Calculations on the (100) surface plane of In$_{5}$P$_{4}$As [No. 44] (4.2 Å thick) with GGA-PBE yield a surface energy of 0.45 J/m2.

With r²SCAN, we obtain for the (100) surface plane of FePd$_{2}$Ni$_{4}$ [No. 12] (8.5 Å thick) a work function of 4.59 eV.

With GGA-PBEsol, we obtain for Pb$_{4}$Hf$_{2}$TiSnO$_{12}$ [No. 107] a hole mass (harmonic mean over directions) of 0.581 m_e and an energy of mixing from Pb2HfTiO6 and Pb2HfSnO6 in the P4mm structure of 0.198 meV/atom.

With HSE06@PBE, we obtain for a two-dimensional (2D) nanosheet of arsenious sulfide [No. 2] (1 monolayer) a calculated band gap of 3.13 eV. Experiment gives bulk As2S3 (amorphous) an optical gap of 2.32 eV (Tauc plot).

With r2SCAN+D3(BJ)-ATM, we obtain for the (010) surface plane of Nb$_{2}$AsP [No. 44] (8.5 Å thick) a surface energy of 2.93 J/m2.

With vdW-DF-cx, we obtain for the (111) surface of L12 Pt3Fe [Pm-3m] (8.9 Å film) (remark: not the ground state) a work function of 5.44 eV.

With LDA, we obtain for Sb at the Pb position (Sb$_{\mathrm{Pb}}$) in Li$_{6}$PtPb$_{2}$ [No. 189] (1/6 substitution) (remark: doubtful) a substitution energy of -0.82 eV.

With GGA-PBE, we obtain for wurtzite-stannite Cu$_{2}$MnSiS$_{4}$ a largest spin moment on one atom of 4.177 μB. In the lab, it shows an ordered moment of 4.1 μB (for Mn, give or take 0.1, at 2 K, by neutron diffraction, on a powder).

Calculations on MgYTl [No. 189] with MACE-MPA-0 (machine-learned potential) yield a volume of 25.8 Å³/atom. In experiments on it, the volume is 24.92 Å³/atom (diffraction).

With AM05, we obtain for InGa$_{2}$AlP$_{3}$Sb [No. 6] a calculated band gap of 0.00 eV.

Calculations on the (0001) surface of α-quartz SiO2 [P3121] (9.1 Å film) with GGA-PBEsol yield an electron affinity of 4.75 eV. When SiO2 (amorphous) is measured, the electron affinity is 0.9 eV (300 K, approximate).

Calculations on a neutral Ge-on-Si antisite (next to 1 C) in Si2CGe [R3m] (28-atom cell, from the pure elements) with r²SCAN yield a formation energy of 0.56 eV.

With GGA-PBEsol, we obtain for the (110) surface plane of CoCu$_{2}$ [No. 225] (7.8 Å thick) a density of states within about 0.2 eV of the Fermi level of 1.633 states/eV per atom, a spin polarisation near the Fermi level of -81.40 % and a largest spin moment on one atom of 1.856 μB.

Calculations on a neutral In-site vacancy (V$_{\mathrm{In}}$) in InFeO$_{3}$ [No. 194] (supercell of 30 atoms) with GGA-PBEsol yield a mean outward shift of the defect site's first shell of neighbours of 0.215 Å and a largest shift of a host atom of 0.215 Å.

Calculations on a two-dimensional (2D) nanosheet of SnBiSbTe$_{4}$ [No. 160] (1 monolayer) with rev-vdW-DF2 yield a mean distance to the nearest neighbour of 3.092 Å, a height between the outermost atoms of 11.24 Å and a lattice constant a of 4.375 Å.

With GGA-PBEsol, we obtain for Ga at the Si position (Ga$_{\mathrm{Si}}$) (site 3 of 3) in Si$_{7}$Ge [No. 111] (+2.4% biaxial strain in the (001) plane, 1/28 doping) (remark: doubtful) a mean distance from the doped site to its 4 nearest neighbours of 2.415 Å.

With HSE, we obtain for a sheet of WMo3O12 [Amm2] (2 layers) (remark: doubtful) an electron affinity of 7.91 eV.

With r²SCAN, we obtain for the (100) surface plane of Cu$_{2}$As [No. 129] (9.4 Å thick) a mean distance to the nearest neighbour of 2.419 Å, a distance between the film's outermost nuclei of 7.842 Å and a shortest distance between two atoms of 2.383 Å.

With GGA-PBEsol, we obtain for GaAlN$_{2}$ [No. 8] a lattice constant a of 11.55 Å, a lattice constant b of 3.148 Å, a lattice constant c of 7.458 Å and a β of the conventional cell of 105.0 °.

Calculations on the (100) surface plane of MgZn [No. 59] (6.2 Å thick) with GGA-PBE yield a mean distance to the nearest neighbour of 2.737 Å, a distance between the film's outermost nuclei of 4.728 Å and a shortest distance between two atoms of 2.692 Å.

With GGA-PBEsol, we obtain for a neutral Si-on-C antisite (Si$_{\mathrm{C}}$) (site 1 of 3) in Si$_{3}$C [No. 156] (supercell of 36 atoms) a density of states within about 0.4 eV of the Fermi level of 0.182 states/eV per atom.

Calculations on the (11$\bar{2}$0) surface plane of ZnSnCTe [No. 160] (5.7 Å thick) with MACE-MPA-0 (machine-learned potential) yield a surface energy of 0.02 J/m2.

With MACE-MPA-0 (machine-learned potential), we obtain for the (010) surface plane of La$_{2}$YLuO$_{6}$ [No. 8] (5.7 Å thick) a surface energy of 1.04 J/m2.

Calculations on Ba substituting for La in LaIr3Ge2 [P6/mmm] (1 in 6) with GGA-PBEsol (remark: doubtful: the average over energy may be far from the value at the Fermi level itself, and can even change the other way) yield a density of states within about 0.4 eV of the Fermi level of 0.361 states/eV per atom.